DFT results

Calculations on CoB (Pnma) (+0.8% biaxial strain in the (001) plane) with HISS yield an average volume per atom of 7.3 Å3/atom. When unstrained CoB (Pnma) is measured, the volume is 7.86 Å³/atom (diffraction).
Calculations on aluminum antimonate (AlSbO4) (Cmmm, orthorhombic) (constrained to the AlAsO4 lattice) with r²SCAN yield an average nearest-neighbor distance of 1.833 angstrom and an average Sb-site bond length (6 nearest neighbors) of 1.910 angstrom.
With vdW-DF2, we obtain for Ti2Pt2Au2InAl (P-4m2) an average volume per atom of 18.5 Å3/atom.
Calculations on CdAgRhH6 (F-43m, cubic) with r²SCAN yield an effective mass of electrons of 0.60 m0.
Calculations on ordered SnSe0.5Te0.5 (R-3m, rhombohedral) with r²SCAN (remark: without LO-TO splitting) yield a highest phonon wavenumber at q = 0 (without LO–TO splitting) of 146 1/cm.
With LDA, we obtain for Zn3PI3 (Pm, monoclinic) a computed bandgap of 1.78 eV.
With PBEsol, we obtain for AlSc2Zr (P4/mmm, tetragonal) an elastic Debye temperature θD of 399.1 K.
With PBEsol, we obtain for Pt4Al3GaGe4 (P-43m) an average volume per atom of 17.4 Å3/atom.
With PBEsol, we obtain for Ca2FeCo3Si2P2 (C2, monoclinic) a density of states N(E) averaged over approximately EF ± 0.2 eV of 0.492 states/eV per atom.
Calculations on lanthanum fluorosulfide (LaSF) (P-6m2, hexagonal) with r²SCAN (remark: without LO-TO splitting) yield a highest phonon wavenumber at q = 0 (without LO–TO splitting) of 341 1/cm.
Calculations on CsKAuBi (Ama2) with PET-OMAD-S (machine-learned potential) yield a Hill shear modulus of 5.49 GPa, a Hill Young's modulus EH of 14.62 GPa, a maximum phonon frequency at Γ (simulation cell) of 151.9 1/cm, a mixing enthalpy with respect to Cmcm Cs2AuBi and Cmcm K2AuBi of 11.89 meV atom⁻¹, an isotropic Poisson ratio (VRH) of 0.331 and a polycrystalline P-wave velocity of 1.866 km/s.
With r²SCAN, we obtain for InAlS3 (R3c, rhombohedral) (-1.5% axial strain in the [0001] direction) a unit-cell parameter a of 6.345 angstrom, a lattice parameter c of 16.66 angstrom, a density of 4.081 g/cc, an average nearest-neighbor distance of 2.422 angstrom, a shortest bond length from Al to its first coordination sphere of 2.394 angstrom and a maximum distance from Al to its first-shell neighbors of 2.493 angstrom.
With HSE06, we obtain for Li2GeSe3 (Imm2) (+2% biaxial strain in the (001) plane, other dimensions held) a computed smallest direct gap of 1.566 eV, an E_strain of 4.240 meV atom⁻¹ and an average in-plane normal stress (+ tensile, − compressive) of 1.377 GPa.
Calculations on ScAl5N6 (P-4m2, tetragonal) ((110)-plane biaxial strain: +1.6%) with r²SCAN yield an average volume per atom of 11.2 Å3/atom.
Calculations on Cs2HfCl4Br2 (I4/mmm) with r²SCAN yield an average volume per atom of 33.7 Å3/atom.
Calculations on Rb3KBr4F4 (Amm2, orthorhombic) with r²SCAN yield an average volume per atom of 26.1 Å3/atom.